r2SCAN run on CaGeSeO6 [P-6c2] finished: optical dielectric constant calculated with r2SCAN = 3.37
r2SCAN run on Na2SnGeI3Br3 [R3] finished: optical dielectric constant calculated with r2SCAN = 5.08
r2SCAN run on Ga4SbAs3 [P-43m] finished: optical dielectric constant calculated with r2SCAN = 12.97
r2SCAN run on TlAlO2 [R32] finished: optical dielectric constant calculated with r2SCAN = 4.97
r2SCAN run on Ta3Ir4In2Sb3 [P-43m] finished: optical dielectric constant calculated with r2SCAN = 18.12
r2SCAN run on NaCl-type thallium bromide finished: optical dielectric constant calculated with r2SCAN = 4.52; vs experiment: TlBr (CsCl type, Pm-3m): electronic permittivity = 5.41
r2SCAN run on CuBe2AlTe4 [I-4] finished: optical dielectric constant calculated with r2SCAN = 7.62
r2SCAN run on Rb2AgI [P4/mmm] finished: optical dielectric constant calculated with r2SCAN = 3.75
r2SCAN run on Ba2RuC18H18Cl6 [P-3] finished: optical dielectric constant calculated with r2SCAN = 3.27
r2SCAN run on TlCuSe4 [P21/c] finished: optical dielectric constant calculated with r2SCAN = 12.37
r2SCAN run on ZnBe3Te4 [I-42m] finished: optical dielectric constant calculated with r2SCAN = 7.15
r2SCAN run on Cd2InAlSb2Te2 [C2] finished: optical dielectric constant calculated with r2SCAN = 9.89
r2SCAN run on Al2HfTi2O9 [R-3c] finished: optical dielectric constant calculated with r2SCAN = 4.58
r2SCAN run on AlBP2 [I-42d] finished: optical dielectric constant calculated with r2SCAN = 9.00
r2SCAN run on yttrium fluoride [P-3c1] finished: optical dielectric constant calculated with r2SCAN = 2.65; vs experiment: YF3 (Pnma): electronic permittivity = 2.397 (along b, 295 K, polarized infrared reflectance)
r2SCAN run on wurtzite silver bromide finished: optical dielectric constant calculated with r2SCAN = 3.96; vs experiment: AgBr (Fm-3m): electronic permittivity = 4.62 (298 K)
r2SCAN run on Be2BAsSeS [P3m1] finished: optical dielectric constant calculated with r2SCAN = 6.72
r2SCAN run on CaMg2WN4 [Pmn21] finished: optical dielectric constant calculated with r2SCAN = 4.64
r2SCAN run on BiGeAsO6 [P312] finished: optical dielectric constant calculated with r2SCAN = 4.67
r2SCAN run on CsInTe2 [C2/c] finished: optical dielectric constant calculated with r2SCAN = 5.31
r2SCAN run on bismuth niobate [C2/c] finished: optical dielectric constant calculated with r2SCAN = 6.20
r2SCAN run on chalcopyrite zinc germanium arsenide [I-42d] finished: optical dielectric constant calculated with r2SCAN = 13.30
r2SCAN run on K6MgBr2Cl6 [Fm-3m] finished: optical dielectric constant calculated with r2SCAN = 2.24
r2SCAN run on Al7O3N5 [R3m] finished: optical dielectric constant calculated with r2SCAN = 3.85